DFT results

With PET-OMat-S (machine-learned potential), we obtain for Au7Pd (Fm-3m) a mean atomic volume of 18 Å³ per atom.

Calculations on NiPtCoFe (Pmmm) with EAM (force field) yield a mean atomic volume of 12 Å³ per atom.

Calculations on PdCo3 (Pmm2) with DFT-LDA yield a mean atomic volume of 11 Å³ per atom.

With PET-OMat-S (machine-learned potential), we obtain for Cu2Ca3O4Cl2 (I4/mmm) a mean atomic volume of 15 Å³ per atom.

With PBE+D3(BJ), we obtain for CuP2SbSe6 (P-31c) (under biaxial strain of -0.8% in the (11-20) plane) a mean atomic volume of 23 Å³ per atom.

With DFT (PBE), we obtain for Zr2HfN3 (P-3m1) (-0.5% uniaxial strain parallel to [11-20]) a mean atomic volume of 12 Å³ per atom.

Calculations on Ni2Pb2OF6 (Fd-3m) with PBE+U yield a mean atomic volume of 15 Å³ per atom.

With PET-OMat-S (machine-learned potential), we obtain for In4As3Sb (Cm) (under biaxial strain of -1% in the (001) plane) a mean atomic volume of 31 Å³ per atom.

Calculations on TlSe-type GaInTe2 with rev-vdW-DF2 yield a mean atomic volume of 30 Å³ per atom.

Calculations on Co4SiGe3 (R3) with SevenNet-l3i5 (machine-learned potential) yield a mean atomic volume of 12 Å³ per atom.

With DFT (PBEsol), we obtain for Sn2AgAu (P3m1) a mean atomic volume of 22 Å³ per atom.

With PET-OMAD-S (machine-learned potential), we obtain for InScN2 (P3m1) (under biaxial strain of -2% in the (0001) plane) a mean atomic volume of 14 Å³ per atom.

Calculations on PSeS (C2/m) with vdW-DF-C09 yield a mean atomic volume of 21 Å³ per atom.

In the lab, Co2Hf (Fd-3m) shows a volume of 13.68 Å³/atom (diffraction). With AM05, we obtain for Co2Hf (Fd-3m) (remark: doubtful) a mean atomic volume of 13 Å³ per atom.

Calculations on MoWN2 (P-6m2) (under biaxial strain of -2% in the (0001) plane) with PET-MAD-S 1.6 (machine-learned potential) yield a mean atomic volume of 10 Å³ per atom.

Experimentally, unstrained Ga2Pd2Sm (I4/mmm) has a volume of 18.52 Å³/atom (298 K, diffraction). Calculations on Ga2Pd2Sm (I4/mmm) (-2.4% uniaxial strain parallel to [100]) with MACE-MPA-0 (machine-learned potential) yield a mean atomic volume of 19 Å³ per atom.

Calculations on Ni2PtCoSi4 (Pm) (-2% uniaxial strain parallel to [001]) with DFT (PBEsol) yield a mean atomic volume of 12 Å³ per atom.

Calculations on WSnO5 (Pmc21) with DFT (PBE) yield a mean atomic volume of 17 Å³ per atom.

Calculations on Ti3HfSi2Ge2 (Pm) (pressurized to 1.5 GPa) with DFT (PBEsol) yield a mean atomic volume of 15 Å³ per atom.

Calculations on Ga2InScO6 (P-3m1) (under biaxial strain of -2% in the (0001) plane) with PET-MAD-S 1.6 (machine-learned potential) yield a mean atomic volume of 11 Å³ per atom.

In experiments on AgGaS2 (I-42d), the volume is 21.15 Å³/atom (diffraction). With DFT (r2SCAN), we obtain for tetragonal AGS a mean atomic volume of 22 Å³ per atom.

Calculations on V3HfSi8 (Amm2) with DFT (r2SCAN) yield a mean atomic volume of 14 Å³ per atom.

When Ge (Fd-3m) is measured, the volume is 22.64 Å³/atom (298 K, diffraction). Calculations on simple cubic germanium with DFT (PBEsol) yield a mean atomic volume of 19 Å³ per atom.

With PET-OMAD-S (machine-learned potential), we obtain for Nb3AsP2 (Cm) (under biaxial strain of +0.75% in the (001) plane) a mean atomic volume of 16 Å³ per atom.

With DFT (PBEsol), we obtain for SnRbCsF6 (P3m1) (under biaxial strain of +2% in the (10-10) plane) a mean atomic volume of 18 Å³ per atom.

With DFT (PBE), we obtain for Ti2HfBa3O9 (P4mm) (-2% uniaxial strain parallel to [001]) a mean atomic volume of 14 Å³ per atom.

In the lab, unstrained PtTe (R-3m) shows a volume of 22.65 Å³/atom (diffraction). With DFT-LDA, we obtain for PtTe (R-3m) (under biaxial strain of +1% in the (0001) plane) a mean atomic volume of 22 Å³ per atom.

Experiment gives SnO2 (P42/mnm) a volume of 11.92 Å³/atom (diffraction). Calculations on stannic oxide (P6222) with rigid-ion Morse (force field) yield a mean atomic volume of 24 Å³ per atom.

With DFT (PBE), we obtain for SnHfSr2O6 (I4/m) a mean atomic volume of 14 Å³ per atom.

With DFT (PBE), we obtain for ScCo8Ni3Ga4 (R-3m) a mean atomic volume of 12 Å³ per atom.

Calculations on MoWSe4 (Pmma) with MACE-MPA-0+D3(BJ) (machine-learned potential) yield a mean atomic volume of 21 Å³ per atom.

Calculations on TiSnO4 (I41md) with MACE-MPA-0 (machine-learned potential) yield a mean atomic volume of 12 Å³ per atom.